When W₆Ag (space group Fmmm) (+0.8% biaxial strain in the (100) plane) is calculated with DFT (PBEsol), the average volume per atom is 16.0 A^3/atom. We ran PET-OMat-S (machine-learned potential) on AgBiO2 (space group C2/m) (+2.4% uniaxial strain along [001]) and found that its average volume per atom is 19.2 A^3/atom. When MoTeBr (space group F4̄3m) is calculated with SevenNet-l3i5 (machine-learned potential), the average volume per atom is 26.1 A^3/atom. When Ta₄C₃N (space group Pm3̄m) is calculated with r2SCAN meta-GGA, the average volume per atom is 11.0 A^3/atom. When Ca₂BiH (space group P6̄m2) (at 6 GPa) is calculated with MACE-MPA-0 (machine-learned potential), the average volume per atom is 30.2 A^3/atom. When ThGeTe (space group I4/mmm) is calculated with r2SCAN meta-GGA, the average volume per atom is 27.4 A^3/atom. When Li₆CSe (space group R3̄m) is calculated with DFT (PBEsol), the average volume per atom is 11.5 A^3/atom. When Ni3Ag2Cu (space group P3m1) is calculated with PET-OMat-S (machine-learned potential), the average volume per atom is 13.4 A^3/atom. As measured, Se (P3121) has a volume of 27.26 Å³/atom (diffraction). When elemental selenium (space group P3₁21) is calculated with r2SCAN+rVV10, the average volume per atom is 26.9 A^3/atom. In the lab, unstrained Al2SiO5 (Pnma) shows a volume of 10.38 Å³/atom (298 K, diffraction). When sillimanite (Al2SiO5) (space group Pnma) (-1.5% biaxial strain in the (100) plane) is calculated with DFT (PBEsol), the average volume per atom is 10.3 A^3/atom. As measured, KBiO2 (C2/c) has a volume of 18.92 Å³/atom (diffraction). When KBiO₂ (space group R3̄m) is calculated with PET-OMat-S (machine-learned potential), the average volume per atom is 18.0 A^3/atom. When Sn3CGe2 (space group I-4m2) is calculated with DFT (PBE), the average volume per atom is 24.8 A^3/atom. When Cs2AgYCl6 (space group Fm-3m) is calculated with SevenNet-l3i5 (machine-learned potential), the average volume per atom is 32.0 A^3/atom. We ran SevenNet-l3i5 (machine-learned potential) on InScO₃ (space group R32) and found that its average volume per atom is 12.6 A^3/atom. We ran MACE-MPA-0 (machine-learned potential) on CoIr₂Si₆ (space group P3̄m1) and found that its average volume per atom is 14.8 A^3/atom. We ran PET-OMAD-S (machine-learned potential) on Cs₅LiSe₃ (space group P6̄2m) (at 2 GPa) and found that its average volume per atom is 36.1 A^3/atom.